Formula & Space group & System & Theory & Remark & Result & experimental value \\
\hline
Sr2FePtO6 & P4/mmm & - & LAK & - & computed E$_{g}$ 0.0 eV & - \\
SnGe$_{3}$Si$_{2}$N$_{8}$ & Imm2, orthorhombic & (001) biaxial strain, ε = +2% & DFT-PBEsol & - & hole effective mass (harmonic mean over directions) 0.925 m_0; energy relative to the unstrained structure 8.352 meV atom⁻¹; mean in-plane stress σ$_{∥}$ (positive = tensile) 6.977 GPa & - \\
AlGaBiInSb$_{4}$ & Aem2, orthorhombic & (100) biaxial strain, ε = -1% & DFT-PBEsol & - & electronic DOS in a window of about ±0.4 eV centered on the Fermi energy 0.269 states/eV per atom; energy relative to the unstrained structure 1.305 meV atom⁻¹; mean in-plane stress σ$_{∥}$ (positive = tensile) -0.578 GPa & - \\
Ni$_{10}$ZrCa & P6/mmm, hexagonal & - & DFT-PBE & - & magnetic moment per atom 0.2 Bohr magnetons per atom & - \\
Ti$_{2}$CN & R$\bar{3}$m, rhombohedral & ε$_{biax}$ = +3% in the (0001) plane, all other strains zero & DFT-PBEsol & - & electronic DOS in a window of about ±0.2 eV centered on the Fermi energy 0.339 states/eV per atom; average Fermi velocity 5.783 10⁵ m/s; energy relative to the unstrained structure 34.89 meV atom⁻¹; mean in-plane stress σ$_{∥}$ (positive = tensile) 18.48 GPa & - \\
PbSi$_{4}$C$_{4}$Sn & R3m, rhombohedral & - & rev-vdW-DF2 & - & density ρ 5.693 g/cm3; average nearest-neighbor distance ⟨d$_{NN}$⟩ 2.030 Å; lattice parameter along the a axis 3.128 Å; unit cell dimension c 50.23 Å; mean first-shell distance at the Pb site 2.808 Å & - \\
Cu2ZnTiSe4 & I-42m & - & PET-MAD-S 1.6 (machine-learned potential) & - & ΔE$_{f}$ -0.7 eV per atom & - \\
Hf2Ti2N3 & R3m & - & DFT-PBEsol & - & electronic DOS in a window of about ±0.2 eV centered on the Fermi energy 0.616 states/eV per atom; spin polarisation of the electronic states near the Fermi level 0.66 %; maximum atom-resolved spin moment 0.117 Bohr magnetons & - \\
AlIn$_{2}$P$_{2}$Sb & Imm2, orthorhombic & uniaxial strain ε = +2% along [001] & DFT-r2SCAN & - & CBM effective mass 0.09 m_0 & - \\
anti-ThCr2Si2-type BiEr$_{2}$O$_{2}$ & I4/mmm, tetragonal & under 4 GPa & rSCAN & - & magnetic moment per atom 1.1 Bohr magnetons per atom & - \\
Zn$_{3}$HgSe$_{2}$Te$_{2}$ & Pmm2, orthorhombic & uniaxial strain ε = +0.5% along [100] & Stillinger-Weber (force field) & without LO-TO splitting & highest-frequency Γ mode without LO–TO splitting 307 cm⁻¹ & - \\
ZrHf$_{2}$S$_{3}$Se$_{3}$ & - & isolated sheet & DFT-PBEsol & - & conduction band minimum below the vacuum level 5.4 eV & - \\
Ni$_{3}$Co$_{3}$Mg$_{2}$C$_{2}$ & P$\bar{4}$m2, tetragonal & - & RPBE & - & electronic DOS in a window of about ±0.2 eV centered on the Fermi energy 0.662 states/eV per atom & - \\
HfTi3O8 & Cm & at 20 GPa & GFN1-xTB (tight binding) & doubtful & hole effective mass (harmonic mean over directions) 2.312 m_0 & - \\
Ga$_{3}$InO$_{6}$ & Cm, monoclinic & ε$_{biax}$ = +4.5% in the (001) plane, all other strains zero & HSE06@PBE & - & computed smallest direct gap 2.520 eV & In0.5Ga1.5O3 (alloy, monoclinic beta-Ga2O3 type (dominant), C2/m): band gap 4.55 eV (film) \\
PbBiFeTiO6 & Imm2 & -1.5% biaxial strain in the (100) plane, other dimensions held & LAK & - & computed E$_{g}$ 1.7 eV & - \\